DFT results

fcc iridium by rSCAN -> average volume per atom 14.2 Å³ per atom [experimental value: volume 14.15 Å³/atom (diffraction)]
trigonal Ta2Mo4CN5 (P3m1, No. 156) by DFT-PBE -> E_form -0.51 eV per atom
S (Pm-3m) by DFT (LDA) -> density 3.278 g/cc, average distance from each atom to its closest neighbor 2.532 Å, a-axis lattice constant 2.532 Å, mean bond length between the S site and its 6 nearest neighbours 2.532 Å [experimental value: S (rhombic α, Fddd): density 2.07 g/cm³ (293 K)]
hexagonal MgY (P-6m2, No. 187) by RPBE -> bulk modulus B 32 GPa [experimental value: MgY (Pm-3m): bulk modulus 42 GPa (Voigt average from measured stiffnesses)]
trigonal ordered In0.5Ga0.5S0.5Se0.5 (P-3m1, No. 164), +1.2% biaxial strain parallel to (0001) by PET-MAD-S 1.6+D3(BJ) (machine-learned potential) -> softest optical mode frequency at q = 0 (negative if unstable) 21.20 cm⁻¹
hexagonal carborundum (P63/mmc, No. 194) by GFN1-xTB (tight binding) -> CBM effective mass 0.65 mₑ [experimental value: SiC (α, P63mc): electron mass 0.6 m_e (averaged effective mass)]
orthorhombic NbTi3Si2Ge2 (Pmmm, No. 47) by DFT-PBEsol -> first-shell Ti bond distance (max.) 2.954 Å
tetragonal distrontium iridium tetroxide (I4/mmm, No. 139) by DFT-PBE -> a-axis lattice constant 3.955 Å, unit cell dimension c 12.76 Å, density 7.181 g/cc, average distance from each atom to its closest neighbor 2.137 Å [experimental value: a = 3.89, c = 12.92 Å (K2MgF4 type)]
L21 Ni2MnGa by PET-OMat-S (machine-learned potential) -> E_form -0.30 eV per atom [experimental value: formation enthalpy -119 kJ/mol (give or take 0.04, by high-temperature direct reaction calorimetry)]
rhombohedral dialuminum trisulfide (R-3c, No. 167), at the lattice parameters of Fe2S3 by DFT-PBEsol -> calculated Eg 0.67 eV [experimental value: unstrained Al2S3 (P61): band gap 4.1 eV]
orthorhombic TmMo2Ni10 (Immm, No. 71) by DFT-PBE -> E_form -0.16 eV per atom
In3AlP4 (P-4m2) by HSE03 -> calculated Eg 1.82 eV [experimental value: In3AlP4 (alloy, P63mc): band gap 2.05 eV (nanostructure, 300 K, cathodoluminescence)]
rhombohedral CeC3O6H3 (R3m, No. 160), -2% biaxial strain parallel to (0001) by DFT-PBEsol -> a-axis lattice constant 10.44 Å, unit cell dimension c 4.124 Å, density 3.523 g/cc, average distance from each atom to its closest neighbor 1.284 Å, shortest bond length from C to its first coordination sphere 1.112 Å, first-shell C bond distance (max.) 1.112 Å [experimental value: unstrained CeC3O6H3 (R3m): a = 10.706, c = 4.12 Å (296 K, diffraction)]
rhombohedral Ti4TaC2N3 (R3m, No. 160) by DFT (r2SCAN) -> average volume per atom 10.0 Å³ per atom
wurtzite boron monoarsenide by GFN1-xTB (tight binding) -> bulk modulus B 156 GPa [experimental value: BAs (cubic, F-43m): bulk modulus 142 GPa (single crystal)]
B2 MgAg (Pm-3m, No. 221) by vdW-DF-C09 -> aggregate compressional wave velocity VP 4.532 km/s, polycrystalline transverse sound velocity 2.453 km/s, Debye characteristic temperature from elastic data 312.3 K
trigonal ordered AlP0.5As0.5 (P3m1, No. 156), uniaxial strain ∥ [0001]: -3%, transverse dimensions constant by PET-MAD-S 1.6 (machine-learned potential) -> energy difference ΔE with respect to the unstrained lattice 9.965 meV/atom, uniaxial stress (tension positive) -5.049 GPa
RbO3Br (R3m), on the lattice of CsO3Br by GW (G0W0 from PBE) -> calculated minimum vertical band gap 6.744 eV
cubic CoCu (Pm-3m, No. 221) by DFT (r2SCAN) -> N(E) within ~0.2 eV of EF 0.821 states/eV per atom, ⟨vF⟩ 3.615 10⁵ m/s, spin polarization ratio near the Fermi energy -63.57 %, maximum spin magnetic moment on a single atom 1.831 Bohr magnetons
W2PtGe5 (P4/mmm) by PET-OMat-S (machine-learned potential) -> softest optical mode frequency at q = 0 (negative if unstable) -74.52 cm⁻¹
orthorhombic W3Ge2Si4 (Fmm2, No. 42), +0.8% biaxial strain parallel to (010) by DFT (r2SCAN) -> first-shell Si bond distance (max.) 2.731 Å, εzz (z normal to the (010) plane) -0.267 %
cubic palladium (Fm-3m, No. 225), P = 6 GPa by DFT-PBEsol -> average volume per atom 14.2 Å³ per atom [experimental value: Pd (Fm-3m) at ambient pressure: volume 14.75 Å³/atom (diffraction)]
Pb6SSe4Te (P-6m2) by MACE-MPA-0 (machine-learned potential) -> average volume per atom 37.7 Å³ per atom
half-Heusler TaFeSb, uniaxial [110] strain of -1.5% by LDA+SOC (remark: doubtful) -> CBM effective mass 0.34 mₑ
orthorhombic HfWTi2O8 (Cmmm, No. 65), uniaxial strain ∥ [100]: -3%, transverse dimensions constant by PET-OMat-S (machine-learned potential) -> energy difference ΔE with respect to the unstrained lattice 15.87 meV/atom, uniaxial stress (tension positive) -15.23 GPa
monoclinic WO3 (P21/c) by PBE0@PBE -> calculated minimum vertical band gap 3.841 eV [experimental value: smallest direct gap 3.5 eV (direct optical gap, photoelectrochemical)]
LiLaRu2O6 (P4/mmm) by SCAN -> calculated Eg 0.00 eV
orthorhombic Mn5FeSn2 (Amm2, No. 38), uniaxial [010] strain of -1% by DFT-PBEsol -> a-axis lattice constant 4.228 Å, unit cell dimension b 5.315 Å, unit cell dimension c 9.325 Å, density 9.002 g/cc, average distance from each atom to its closest neighbor 2.474 Å, shortest bond length from Sn to its first coordination sphere 2.662 Å
trigonal BiSbTe3 (P3m1, No. 156), P = 0.5 GPa by rev-vdW-DF2 -> average volume per atom 33.2 Å³ per atom
monoclinic PtPd2NiSi4 (Pm, No. 6), -2% biaxial strain parallel to (010) by DFT-PBEsol -> average volume per atom 13.8 Å³ per atom
monoclinic SiCl3 (C2/m, No. 12) by r²SCAN+D3(BJ) -> density 1.975 g/cc, average distance from each atom to its closest neighbor 2.030 Å, a-axis lattice constant 6.193 Å, unit cell dimension b 10.71 Å, unit cell dimension c 7.185 Å, conventional-cell β 108.5 deg
rhombohedral BiBPAs (R3m, No. 160) by DFT-PBEsol (remark: doubtful) -> ⟨vF⟩ 5.843 10⁵ m/s